Calculated properties

When monoclinic Be₂I₃Br in #5 is calculated with r²SCAN+rVV10, the bulk modulus is 17 GPa. When monoclinic V₂O₅ (vanadium pentoxide) in #9 is calculated with DFT-r2SCAN, the volume is 13.5 Å³ per atom. As measured, V2O5 (Pmmn) has a volume of 12.80 Å³/atom (292 K, diffraction). We ran r²SCAN+rVV10 on Mn5Be4Ga3 in P4/mmm and found that its largest atomic moment is 3.04 μB, its magnetisation is 0.25 T, its size of the spin polarisation at Fermi level is 17 % and its lead of parallel spins over the best other order is -39 meV per magnetic atom. We ran DFT-r2SCAN on orthorhombic Mn₂FeGe in #63 and found that its density is 7.65 g/cm³, its energy above competing phases is 41 meV/atom, its cohesive energy is 3.85 eV/atom and its states at Fermi level is 0.57 per eV per atom. When 4H-CdI2 in P63mc is calculated with optB86b-vdW, the energy of formation is -0.57 eV per atom. In experiments on CdI2 (CdI2 type, P-3m1), the formation enthalpy is -48 kcal/mol (298 K). We ran r²SCAN+U on Zr2MoO4(PO4)2 in Pbcn and found that its theoretical least direct gap is 3.66 eV. When triclinic Cu₂PtI₄ in #2 is calculated with HSE06+D3, the theoretical band gap is 1.50 eV. When monoclinic TlIn₃S₅ in #12 is calculated with r²SCAN+rVV10, the volume is 23.7 Å³ per atom. In experiments on it, the volume is 23.56 Å³/atom (diffraction). We ran DFT-r2SCAN on BaMg2Sb2 in I4/mmm and found that its volume is 31.0 Å³ per atom. In the lab, BaMg2Sb2 (P-3m1) shows a volume of 31.92 Å³/atom (diffraction). When hexagonal Sr₃TcN₃ in #176 is calculated with DFT-PBEsol, the energy of formation is -0.73 eV per atom. We ran HSE06+D3 on orthorhombic Na₃AuO₂ in #72 and found that its theoretical band gap is 2.46 eV. When monoclinic BeHF in #5 is calculated with r²SCAN+rVV10, the density is 1.76 g/cm³, the energy above competing phases is 26 meV/atom and the cohesive energy is 4.15 eV/atom.